Simulation summary

DFT-r2SCAN predicts that ordered Cs₀.₅Rb₀.₅InI₂ in No. 5 has a computed band gap of 2.5 eV.
DFT (LDA) gives Ba₂CdWO₆ in No. 87 a computed band gap of 3.1 eV.
DFT-r2SCAN gives Rb₃CuI₂ in No. 71 ((001) biaxial strain, ε = +0.5%) a computed band gap of 2.6 eV.
HSEsol gives V₅RuGe₂ in No. 115 a computed band gap of 0.0 eV.
DFT-HSE06 gives KSrMgIn in F-43m a computed band gap of 0.0 eV.
DFT-HSE06 gives ordered Cd₀.₇₅Zn₀.₂₅S₀.₂₅Te₀.₇₅ in No. 160 a computed band gap of 1.2 eV.
DD-r2SCANH predicts that CsZn4P2As in P4/mmm has a computed band gap of 1.0 eV.
HSE06+D3(BJ) predicts that bismuth sulfochloride in No. 156 has a computed band gap of 2.3 eV. In the lab, BiSCl (Pnma) shows a band gap of 1.9 eV (powder).
DFT-PBEsol predicts that K₂GeAs₂ in No. 72 has a computed band gap of 0.8 eV.
DFT-HSE06 gives Cu₂ZnSnS₂Se₂ in No. 42 a computed band gap of 0.8 eV.
DFT-HSE06 gives rhombohedral perovskite potassium niobate a computed band gap of 3.7 eV.
GW (G0W0@PBEsol) predicts that yttrium nitride in No. 194 (under +4.5% shear between [11̄00] and [112̄0]) has a computed band gap of 1.6 eV. Experimentally, unstrained YN (Fm-3m) has a band gap of 1.5 eV.